{"compound": "lanthanum iridium germanide La4Ir3Ge", "space_group": "Pmm2", "system": "pressurized to 3 GPa", "method": "PBEsol", "near-Fermi-level density of states (DOS, window half-width ≈ 0.2 eV) [states/eV per atom]": 0.557}
{"compound": "H4MnO2Cl2", "space_group": "C2/m", "system": "+3% uniaxial strain along [001], other dimensions held", "method": "LDA+U", "remark": "not the ground state", "max. atomic spin moment ms [Bohr magnetons]": 4.520}
{"compound": "cobalt nickel arsenide Co2Ni9As", "space_group": "P4/mmm", "system": "ε_biax = -2.4% in the (001) plane", "method": "r²SCAN", "total magnetic moment per atom [μ_B/atom]": 0.75}
{"compound": "Mn2Co2Al7", "space_group": "C2/m", "system": "+1% biaxial strain in the (001) plane", "method": "PBEsol", "volume per atom [Å³/atom]": 13.3}
{"compound": "BeHgSiSe4", "space_group": "I-4", "method": "HSE06", "volume per atom [Å³/atom]": 23.6}
{"compound": "ordered chalcopyrite ZnSnP2", "system": "+3% equibiaxial strain in (110), other strain components zero", "method": "HSE06", "calculated Eg^dir [eV]": 1.250, "strain energy per atom [meV/atom]": 21.07, "average in-plane stress (tensile positive) [GPa]": 4.730, "experimental value": "unstrained ZnSnP2 (chalcopyrite, I-42d): band gap 1.66 eV (at Γ)"}
{"compound": "titanium gallium carbide Ti3GaC", "space_group": "Pm-3m", "system": "ε_biax = -1.5% in the (001) plane", "method": "r2SCAN+SOC", "calculated VBM–CBM gap [eV]": 0.00}
{"compound": "CdGaSiN3", "space_group": "Cc", "system": "in the ZnGaSiN3 lattice", "method": "AM05", "calculated Eg^dir [eV]": 2.952}
{"compound": "intermetallic Ag5Sn2", "space_group": "P4/mmm", "method": "r²SCAN", "remark": "doubtful: it relaxed to a cell whose proportions differ from the given one's by over 8%", "near-Fermi-level density of states (DOS, window half-width ≈ 0.2 eV) [states/eV per atom]": 0.310}
{"compound": "intermetallic MgCdSc3Ag", "space_group": "I4/mmm", "system": "ε_biax = +2% in the (110) plane", "method": "LDA", "near-Fermi-level density of states (DOS, window half-width ≈ 0.4 eV) [states/eV per atom]": 1.103}
{"compound": "potassium thallium barium bromide KTlBa2Br6", "space_group": "R3", "method": "sX-LDA", "calculated Eg^dir [eV]": 4.742, "median of the optical transition energies [eV]": 8.275}
{"compound": "GeSn8C", "space_group": "R3m", "method": "r²SCAN", "near-Fermi-level density of states (DOS, window half-width ≈ 0.2 eV) [states/eV per atom]": 0.202}
{"compound": "NbW2Ge2Si4", "space_group": "Fmm2", "method": "vdW-DF3-opt1", "near-Fermi-level density of states (DOS, window half-width ≈ 0.2 eV) [states/eV per atom]": 0.290}
{"compound": "potassium barium tantalum oxide KBaTa2O6", "space_group": "Fm-3m", "method": "MACE-MPA-0 (machine-learned potential)", "speed of sound (longitudinal, polycrystalline) [km s⁻¹]": 6.152, "vt (polycrystal) [km s⁻¹]": 3.471, "Debye temperature from elastic wave velocities [K]": 481.4}
{"compound": "LiBi4Ta3O14", "space_group": "C2/c", "method": "WC", "remark": "doubtful: it includes the strain energy of another functional's geometry", "formation energy from the elements [eV atom⁻¹]": -2.18}
{"compound": "Mo3TaSe4Te4", "space_group": "Pm", "method": "HSE06", "remark": "doubtful: it includes the strain energy of another functional's geometry", "formation energy from the elements [eV atom⁻¹]": -0.56}
{"compound": "C2H4N4", "space_group": "Cc", "method": "MGGAC", "remark": "doubtful", "me* [m_e]": 8.89}
{"compound": "B5PBi2Sb2", "space_group": "Imm2", "method": "mBEEF", "remark": "doubtful: the gap is so narrow that the bands may be crossed or inverted", "calculated Eg^dir [eV]": 0.119}
{"compound": "intermetallic TaNb2Co2Al7", "space_group": "Cm", "system": "-1.5% [010] uniaxial strain", "method": "r²SCAN", "lattice constant a [Å]": 13.51, "cell parameter along the b axis [Å]": 5.325, "length of lattice vector c [Å]": 4.914, "mass density [g/cm3]": 6.341, "nearest-neighbor distance averaged over all atoms [Å]": 2.628, "smallest first-neighbour distance of tantalum [Å]": 2.664}
{"compound": "potassium lanthanum tantalum oxide KLaTa2O6", "space_group": "Fm-3m", "method": "AM05", "remark": "doubtful: it includes the strain energy of another functional's geometry", "formation energy from the elements [eV atom⁻¹]": -2.74}
{"compound": "tantalum silicide Ta2Si", "space_group": "I4/mcm", "system": "+1.6% [110] uniaxial strain", "method": "r²SCAN", "avg. transverse strain εT [%]": -0.408}
{"compound": "Hg2Mg3Se3Te2", "space_group": "Cm", "method": "r²SCAN", "calculated Eg^dir [eV]": 1.042}
{"compound": "hexagonal GeO2", "system": "+1.5% [1-100] uniaxial strain", "method": "ωB97X", "calculated Eg^dir [eV]": 10.61, "experimental value": "unstrained GeO2 (hexagonal, quartz type, P3121): band gap 6.6 eV"}
{"compound": "sodium aluminum arsenide Na2Al2As3", "space_group": "P21/c", "method": "HISS", "calculated VBM–CBM gap [eV]": 2.14}
{"compound": "calcium nickel aluminum silicide CaNi2AlSi", "space_group": "I-4m2", "method": "r²SCAN", "near-Fermi-level density of states (DOS, window half-width ≈ 0.2 eV) [states/eV per atom]": 0.538}
{"compound": "sodium lanthanum indium chloride NaLaIn2Cl6", "space_group": "R3", "method": "PBEsol", "lowest optical phonon frequency at Γ (imaginary shown as negative) [cm^-1]": 43.71}
{"compound": "intermetallic LaGa2", "space_group": "Fd-3m", "method": "r2SCAN+rVV10", "volume per atom [Å³/atom]": 21.3, "experimental value": "LaGa2 (P6/mmm): volume 23.72 Å³/atom (293 K, diffraction)"}
{"compound": "intermetallic CsSrBi", "space_group": "P4/nmm", "system": "pressurized to 3 GPa", "method": "HSE06", "lattice constant a [Å]": 5.496, "length of lattice vector c [Å]": 8.656, "mass density [g/cm3]": 5.456, "nearest-neighbor distance averaged over all atoms [Å]": 3.419}
{"compound": "intermetallic MnRh4CuGa2", "space_group": "P4/mmm", "method": "PBEsol+DMFT", "long-time d-shell moment in the paramagnet (maximum over sites) [Bohr magnetons]": 3.794, "instantaneous d-shell moment (maximum over sites) [Bohr magnetons]": 3.928}
{"compound": "cadmium lead selenide CdPb4Se5", "space_group": "I4/mmm", "method": "HSE06", "calculated Eg^dir [eV]": 1.077, "harmonic average of the effective mass of holes over crystal directions [m_e]": 0.224}
{"compound": "Hg7S2Te5", "space_group": "R3m", "method": "r²SCAN", "volume per atom [Å³/atom]": 32.8}
{"compound": "strontium manganese nickel silicide SrMnNiSi2", "space_group": "C2", "system": "in the SrMnNiGe2 lattice", "method": "r²SCAN", "near-Fermi-level density of states (DOS, window half-width ≈ 0.4 eV) [states/eV per atom]": 0.606, "spin polarisation in the vicinity of the Fermi level [%]": -2.67, "max. atomic spin moment ms [Bohr magnetons]": 2.949}